First-principles data

When 6H-Ru2Ba3LiO9 is calculated with MACE-MPA-0 (machine-learned potential) (remark: not the ground state), the enthalpy of formation is -2.0 eV/atom.

When AlScLa2O6 (#148) is calculated with DFT (LDA), the enthalpy of formation is -3.8 eV/atom.

We ran DFT-PBE on AlCoLa2O6 (#123) (remark: doubtful: it includes the strain energy of another functional's geometry) and found that its enthalpy of formation is -2.9 eV/atom.

We ran MACE-MPA-0 (machine-learned potential) on SnZnO2 (P-4m2) (remark: doubtful: it relaxed to a cell whose proportions differ from the given one's by over 8%) and found that its enthalpy of formation is -1.2 eV/atom.

When TiO2 (I41/amd) is measured, the formation enthalpy is -3.246 eV/atom (anatase, 298 K). When anatase TiO2 (I41/amd) is calculated with DFT-PBEsol, the enthalpy of formation is -3.1 eV/atom.

When Sn3Hf3N8 (#146) is calculated with DFT (LDA) (remark: doubtful: it includes the strain energy of another functional's geometry), the enthalpy of formation is -0.8 eV/atom.

We ran PBE+D3(BJ) on LaGaSe3 (Imma) (remark: doubtful: it includes the strain energy of another functional's geometry) and found that its enthalpy of formation is -1.1 eV/atom.

We ran DFT-r2SCAN on TaTiBa2O6 (#123) and found that its enthalpy of formation is -3.3 eV/atom.

We ran RPBE on HfSiC2 (#156) and found that its enthalpy of formation is -0.2 eV/atom.

We ran DFT-PBE on Ge2Si (#6) and found that its enthalpy of formation is 0.0 eV/atom.

We ran DFT-PBEsol on LiBa2SbO4 (#123) and found that its enthalpy of formation is -1.9 eV/atom.

When SnGe7 (Pmm2) is calculated with PBEsol+D3(BJ), the enthalpy of formation is 0.0 eV/atom.

We ran DFT-PBEsol on SnCdFe4Mn2 (#166) (remark: doubtful: it includes the strain energy of another functional's geometry) and found that its enthalpy of formation is 0.3 eV/atom.

We ran DFT-PBEsol on Bi2Sn2SeTe4 (#8) and found that its enthalpy of formation is -0.2 eV/atom.

We ran DFT-PBE on AlFe5Y3Ho2 (#63) and found that its enthalpy of formation is -0.1 eV/atom.

We ran DFT-PBEsol on Al2In2Eu (#44) and found that its enthalpy of formation is -0.2 eV/atom.

We ran SevenNet-l3i5 (machine-learned potential) on Rb2ZnCoCl6 (P-3m1) and found that its enthalpy of formation is -1.4 eV/atom.

When Pt2SSe3 (P21/m) is calculated with PBE+D3(BJ), the enthalpy of formation is -0.4 eV/atom.

When Co7Cr6Y3C2 (#191) is calculated with DFT-PBE, the enthalpy of formation is 0.0 eV/atom.

Experiment gives GaSe (P-6m2) a formation enthalpy of -159 kJ/mol (298 K). We ran PET-OMat-S (machine-learned potential) on β-GaSe (remark: doubtful: it includes the strain energy of another functional's geometry) and found that its enthalpy of formation is -0.6 eV/atom.

We ran DFT-PBE on PdPtCoMn (#25) and found that its enthalpy of formation is -0.2 eV/atom.

When a 2D slab of ScSbTe3 is calculated with PET-MAD-S 1.6 (machine-learned potential), the enthalpy of formation is -0.8 eV/atom.

Measurements on AlAsO4 (P3121) find a formation enthalpy of -1431.1 kJ/mol (298.15 K). We ran DFT-PBE on AlAsO4 (#113) (remark: doubtful: it includes the strain energy of another functional's geometry) and found that its enthalpy of formation is -1.7 eV/atom.

When CuAgBr2 (#156) is calculated with DFT-r2SCAN, the enthalpy of formation is -0.5 eV/atom.